| formula | symmetry | system | method | result | experimental value |
|---|---|---|---|---|---|
| AlRuO4 | No. 14 | - | r2SCAN+rVV10 | volume 9.7 Å³/atom | - |
| Li5Cu3S4 | Pm | - | DD-r2SCANH with spin-orbit coupling | Eg^dir − Eg (DD-r2SCANH) 0.00 eV | - |
| K2Ti3F10 | No. 139 | - | r2SCAN+U | maximum local magnetic moment 1.34 μ_B; magnetisation μ0M 0.00 T; energy by which FM order is favored over the best competing order -16 meV per magnetic atom | - |
| cubic RbSnBr3 | - | - | r2SCAN+rVV10 | volumetric mass density 3.87 g/cm^3; energy above the convex hull of competing phases 61 meV atom⁻¹; cohesive energy 3.02 eV atom⁻¹ | - |
| IrAs3 | Im-3 | - | DFT-PBE | net magnetization 0.00 μB per atom | - |
| Rb2CO3 | No. 63 | - | DFT-r2SCAN | volume 32.2 Å³/atom | Rb2CO3 (P21/c): volume = 17.98 Å³/atom (diffraction) |
| GdPd2Bi | Fm-3m | - | DFT-r2SCAN | maximum local magnetic moment 7.07 μ_B; magnetisation μ0M 0.00 T; absolute value of the spin polarization at EF 0.0 %; energy by which FM order is favored over the best competing order -4 meV per magnetic atom | - |
| Cs2TlVF6 | No. 225 | - | DFT-PBE | volumetric mass density 5.10 g/cm^3; energy above the convex hull of competing phases -3 meV atom⁻¹; cohesive energy 4.25 eV atom⁻¹ | density = 5.38 g/cm³ (elpasolite, powder) |
| Pr2CoPtO6 | No. 14 | - | r2SCAN+U | volumetric mass density 8.41 g/cm^3; energy above the convex hull of competing phases -38 meV atom⁻¹ | - |
| NaScF4 | P3 | - | DFT-r2SCAN | volumetric mass density 3.79 g/cm^3; cohesive energy 5.25 eV atom⁻¹ | - |
| Tm6AuSiN2 | No. 155 | - | DFT-r2SCAN | enthalpy of formation -1.22 eV atom⁻¹ | - |
| ScCrF5 | No. 15 | double counting: following, kelvin: 600 | PBEsol+DMFT at 600 K, paramagnetic | DMFT bandgap Eg in the PM phase 3.6 eV; max. long-lived local moment mz (DMFT, PM phase) 3.9 μ_B; maximum DMFT instantaneous local moment √⟨m_z²⟩ 3.95 μ_B | - |
| CsV(SO4)2 | P-3 | - | DFT-r2SCAN | maximum local magnetic moment 1.56 μ_B; magnetisation μ0M 0.13 T; energy by which FM order is favored over the best competing order 0.0 meV per magnetic atom | - |
| KNi4O8 | No. 10 | - | r2SCAN+U | net magnetization 0.08 μB per atom | - |
| V2O3(OH) | No. 11 | - | r2SCAN+U | maximum local magnetic moment 1.44 μ_B; magnetisation μ0M 0.55 T; energy by which FM order is favored over the best competing order 6 meV per magnetic atom | - |
| LaMgSnI | P-3m1 | - | r2SCAN+rVV10 | E_exf 11.7 meV Å⁻² | - |
| tetragonal BiOBr | - | - | r2SCAN+rVV10 | theoretical difference between the minimum direct gap and the fundamental band gap of the freestanding monolayer 0.56 eV; monolayer ionization potential 7.56 eV; vacuum potential step across an isolated monolayer 0.00 eV; theoretical Eg(monolayer) − Eg(bulk) 0.34 eV; net magnetic moment per unit area of a freestanding monolayer 0 μB per nm² | - |
| K6Pr4Bi5 | P-3m1 | - | the learned potential PET-OMat, at its own relaxed structure and not DFT's | equilibrium volume predicted by a machine-learned interatomic potential 48.76 Å³/atom; formation energy ΔEf with structures relaxed and evaluated by a machine-learned interatomic potential -0.503 eV atom⁻¹; MLIP energy above competing phases (MLIP-relaxed structures) 95 meV atom⁻¹ | - |
| FrCo2F7 | No. 123 | - | r2SCAN+U fit to orders | width of the magnon spectrum from mapping the energies of magnetic orders onto a spin model 83 meV; Curie–Weiss temperature ΘCW from exchange parameters fitted to magnetic orderings -678 K; spin-wave velocity (total-energy mapping) 30.8 km s⁻¹; T_N^MF (total-energy mapping) 644 K | - |
| Rb3Mn2O4 | C2 | - | r2SCAN+rVV10 | enthalpy of formation -1.76 eV atom⁻¹ | - |
| NaEuYF6 | No. 143 | - | DFT-r2SCAN | volumetric mass density 5.35 g/cm^3; energy above the convex hull of competing phases -3 meV atom⁻¹; cohesive energy 5.45 eV atom⁻¹ | - |
| LiNiF4 | No. 1 | - | r2SCAN+U | maximum local magnetic moment 1.71 μ_B; magnetisation μ0M 0.00 T; energy by which FM order is favored over the best competing order -1 meV per magnetic atom | - |
| InCl | No. 129 | - | r2SCAN+rVV10 | net magnetization 0.00 μB per atom | - |
| K2PdBrF3 | No. 28 | - | GW (G0W0@HSE06) | theoretical E_gap 5.33 eV | - |